O2SrZn (space group Cmcm, orthorhombic) by BEEF-vdW -> average volume per atom 14.6 Å³ per atom [observed: O2SrZn (Pnma): volume 13.90 Å³/atom (diffraction)]